Calculated properties

RhAgCu4 (space group R-3m) was studied in r²SCAN (remark: doubtful), where its N(E) within ~0.2 eV of EF equals 0.623 states/eV per atom.

Co₃Au (space group Pm3̄m) (+1.5% uniaxial strain along [111]) was studied in GGA-PBEsol, where its total magnetic moment per atom equals 1.32 Bohr magnetons per atom.

ordered MoS₀.₂₅Se₁.₇₅ (space group Pm) (-2.4% uniaxial strain along [100]) was studied in PBE+D3(BJ), where its volume equals 19.1 Å^3/atom.

Within PET-OMat-S (machine-learned potential), Pd₇Se₂ (space group P2₁/c) (-3.6% biaxial strain in the (010) plane, other dimensions held) is found to have a strain energy per atom of 40.68 meV atom⁻¹ and an avg. in-plane stress (+ = tension) of -12.57 GPa.

Pb₃Sn₂TiO₉ (space group Pm) was studied in r²SCAN, where its hole effective mass (harmonic mean over directions) equals 0.837 m₀.

Pb₃Sn₃S₅Se (space group Cm) (-3% biaxial strain in the (001) plane) was studied in LDA, where its avg. in-plane stress (+ = tension) equals -3.002 GPa.

HfTiV₂O₈ (space group P2) was studied in MACE-MPA-0 (machine-learned potential) (remark: without LO-TO splitting), where its maximum zone-center phonon frequency (no LO-TO splitting) equals 750 cm^-1.

theta-CuGa2 (space group P4/mmm) was studied in vdW-DF-cx, where its volume equals 15.4 Å^3/atom. As measured, it has a volume of 15.59 Å³/atom (diffraction).

Within PBE+U, Ba₂NiCo₂O₆ (space group R3̄m) is found to have a maximum atom-resolved spin moment of 2.840 Bohr magnetons.

TiHfCN (space group P4/mmm) was studied in GGA-PBEsol, where its N(E) within ~0.2 eV of EF equals 0.310 states/eV per atom and its avg. Fermi velocity vF equals 6.451 10⁵ m/s.

Within GGA-PBE, SnSi2 (space group P6/mmm) is found to have a volume of 20.3 Å^3/atom.

Within HSE06, Sn₃Sb₄ (space group P6₃/m) (at 3 GPa) is found to have a calculated band gap of 0.00 eV.